{"formula": "Hg₂TcF₆", "sg": "P1̄", "xc": "DFT (r2SCAN)", "avg. Bader charge (Hg) [e]": 0.81, "avg. Bader charge (Tc) [e]": 2.42, "avg. Bader charge (F) [e]": -0.67}
{"formula": "La₆Zn₅Si", "sg": "Cmmm", "xc": "DFT (r2SCAN)", "elastic stiffness constant C44 [GPa]": 34.4, "elastic stiffness constant C55 [GPa]": 34.7, "elastic stiffness constant C66 [GPa]": 19.1}
{"formula": "SrNb₂V₂O₁₁", "sg": "R3̄m", "experiment": "SrNb2V2O11 (Cm): band gap = 2.01 eV (powder, UV-vis diffuse reflectance)", "xc": "hybrid DFT (HSE06)", "calculated E_gap [eV]": 3.58}
{"formula": "PbCdAs₂O₇", "sg": "P1̄", "xc": "DFT (r2SCAN)", "mean Bader atomic volume of lead [Å^3]": 21.5, "mean Bader atomic volume of cadmium [Å^3]": 14.4, "mean Bader atomic volume of arsenic [Å^3]": 7.7, "mean Bader atomic volume of oxygen [Å^3]": 14.6}